{"formula": "1T-HfS2", "sg": "P-3m1, #164", "case": "under uniaxial strain of -1.5% in the [11-20] direction", "xc": "HSE06+D3(BJ)", "computed VBM–CBM gap [eV]": 1.8, "expt.": "unstrained HfS2 (CdI2-type layered hexagonal, P-3m1): band gap = 2.01 eV (single crystal, 300 K, optical absorption)"}
{"formula": "TlGeI3", "sg": "R-3, #148", "xc": "HISS", "computed VBM–CBM gap [eV]": 3.5}
{"formula": "KLiMgSe2", "sg": "I-4m2", "xc": "evGW0@r²SCAN", "computed VBM–CBM gap [eV]": 4.4}
{"formula": "Sn3GeS2Se6", "sg": "P3m1", "case": "+2.4% uniaxial strain along [1-100]", "xc": "r²SCAN+D3(BJ)", "computed VBM–CBM gap [eV]": 0.3}